- MnLiP (#129): HSE06+D3 largest atomic moment 4.09 μB, magnetisation 0.00 T
- MoGeSb (#59): r2SCAN meta-GGA largest atomic moment 0.55 μB, magnetisation 0.00 T, size of the spin polarisation at Fermi level 0.0 %, lead of parallel spins over the best other order -14 meV per magnetic atom
- MnSrN2 (#166): r2SCAN meta-GGA largest atomic moment 2.87 μB, magnetisation 0.00 T, lead of parallel spins over the best other order -7 meV per magnetic atom
- ilmenite-type MnNaCl3: r²SCAN+rVV10 largest atomic moment 4.44 μB, magnetisation 0.00 T, lead of parallel spins over the best other order -1 meV per magnetic atom
- ReLi2O3 (#167): r2SCAN meta-GGA largest atomic moment 1.27 μB, magnetisation 0.00 T, lead of parallel spins over the best other order -302 meV per magnetic atom
- U2Fe3Rb2O10 (#1): r²SCAN+U largest atomic moment 3.71 μB, magnetisation 0.00 T, lead of parallel spins over the best other order -54 meV per magnetic atom
- AuGd4O4N (#164): r2SCAN meta-GGA largest atomic moment 6.88 μB, magnetisation 0.00 T, lead of parallel spins over the best other order -3 meV per magnetic atom
- CrNbF6 (P-1): r²SCAN+rVV10 largest atomic moment 3.03 μB, magnetisation 0.55 T, lead of parallel spins over the best other order 1 meV per magnetic atom
- GdLuO3 (R3c): r2SCAN meta-GGA largest atomic moment 6.85 μB, magnetisation 0.00 T, lead of parallel spins over the best other order -1 meV per magnetic atom
- ULuF8 (#111): r²SCAN+U (remark: the magnetic order is undecided) largest atomic moment 0.86 μB, magnetisation 0.09 T, lead of parallel spins over the best other order -0.1 meV per magnetic atom
- NiKO2 (#15): r2SCAN meta-GGA largest atomic moment 0.67 μB, magnetisation 0.16 T, lead of parallel spins over the best other order 0.0 meV per magnetic atom
- CrVGeC (#186): r2SCAN meta-GGA largest atomic moment 1.89 μB, magnetisation 0.00 T, size of the spin polarisation at Fermi level 0.0 %, lead of parallel spins over the best other order -7 meV per magnetic atom
- ZnMn2FeO4 (Cmmm): r²SCAN+U largest atomic moment 4.21 μB, magnetisation 0.00 T, lead of parallel spins over the best other order -50 meV per magnetic atom
- CuCrS2 (R3m): DFT (PBEsol) largest atomic moment 2.36 μB, magnetisation 0.00 T, lead of parallel spins over the best other order -56 meV per magnetic atom [observed: ordered moment 2.37 μB (for Cr, by neutron diffraction)]
- HfFeF6 (#2): r2SCAN meta-GGA largest atomic moment 3.45 μB, magnetisation 0.00 T, lead of parallel spins over the best other order -1 meV per magnetic atom
- VHfCa2O6 (#14): r²SCAN+U largest atomic moment 0.80 μB, magnetisation 0.10 T, lead of parallel spins over the best other order 2.2 meV per magnetic atom
- Ba2PdMoO6 (Fm-3m): r²SCAN+U largest atomic moment 1.23 μB, magnetisation 0.00 T, lead of parallel spins over the best other order -115 meV per magnetic atom
- WGdO4Cl (#12): r²SCAN+rVV10 largest atomic moment 6.87 μB, magnetisation 0.00 T, lead of parallel spins over the best other order 0.0 meV per magnetic atom
- SnHfMg (#194): r2SCAN meta-GGA largest atomic moment 0.47 μB, magnetisation 0.16 T, size of the spin polarisation at Fermi level 39 %, lead of parallel spins over the best other order 32.5 meV per magnetic atom
- ZnHg6Pm (#225): r2SCAN meta-GGA (remark: 4f moments left out; the magnetic order is undecided) largest atomic moment 0.18 μB, magnetisation 0.04 T, size of the spin polarisation at Fermi level 12 %, lead of parallel spins over the best other order 3 meV per magnetic atom
- Cr3K2F9 (#1): r²SCAN+U largest atomic moment 3.04 μB, magnetisation 0.64 T, lead of parallel spins over the best other order 8 meV per magnetic atom
- NiCuF6 (#2): r²SCAN+U (remark: the magnetic order is undecided) largest atomic moment 1.15 μB, magnetisation 0.00 T, lead of parallel spins over the best other order -62 meV per magnetic atom
- FeTiAs (#129): DFT (PBEsol) (remark: the magnetic order is undecided) largest atomic moment 0.63 μB, magnetisation 0.16 T, size of the spin polarisation at Fermi level 54 %, lead of parallel spins over the best other order 2 meV per magnetic atom
- Co3AuN (Pm-3m): r2SCAN meta-GGA largest atomic moment 1.62 μB, magnetisation 1.06 T, size of the spin polarisation at Fermi level 54 %, lead of parallel spins over the best other order 65 meV per magnetic atom